Calculated properties

Compound  Symmetry  Case  Functional  Calculated energy gap [eV]  measured
rhombohedral sodium azide  -  (0001) biaxial strain, ε = +1.6%  DFT (PBEsol)  4.05  -
beta-Sn  I41/amd  at 1.5 GPa  PBE+SOC  0.00  Sn (I41/amd) at ambient pressure: band gap = 0 eV (a metal, no gap)
cubic antiperovskite Ca3NSb  -  under uniaxial strain of +3.6% in the [001] direction  HSE06 hybrid DFT  1.02  -
InW3  Fm-3m, cubic  -  DFT (PBE)  0.00  -
ScGa2AlN4  P-42m, tetragonal  -  DFT-LDA  2.55  -
BN (boron nitride)  F-43m, cubic  +3% axial strain along [110] at fixed cross-section  mBJ  5.48  unstrained BN (cubic, F-43m): band gap = 6.1 eV (single crystal, indirect, absorption onset, reflectance and transmittance)
VPd2  Immm, orthorhombic  -  optB88-vdW  0.00  -
ZrNbC2  P4/mmm, tetragonal  1/1 superlattice  DFT (PBE)  0.00  -
rock-salt lead monoselenide  -  2 GPa  B3PW91  1.00  PbSe (rocksalt, Fm-3m) at ambient pressure: band gap = 0.26 eV (direct)
BeTe  F-43m  +3.6% biaxial strain in the (110) plane  HSEsol  2.37  unstrained BeTe (F-43m): band gap = 2.8 eV
GaAlN2  R-3m  +1% biaxial strain in the (11-20) plane  PBE+D3  2.10  -
rock-salt NaCl  Fm-3m  -  HSE06@PBE  6.47  band gap = 9.0 eV
CsK2Sb (caesium potassium antimonide)  Fm-3m, cubic  -  DFT (PBEsol)  1.05  band gap = 1.0 eV
KYS2  R-3m, rhombohedral  -  r2SCAN meta-GGA  2.76  KYS2 (R-3m): band gap = 4.01 eV (doped, band edge in photoluminescence excitation)
rhombohedral LaGaO3  R-3c  -  DFT (PBE)  3.76  LaGaO3 (orthorhombic perovskite, Pnma): band gap = 4.4 eV
ordered BeTe0.75S0.25  P-43m, cubic  -  DFT (PBEsol)  1.68  -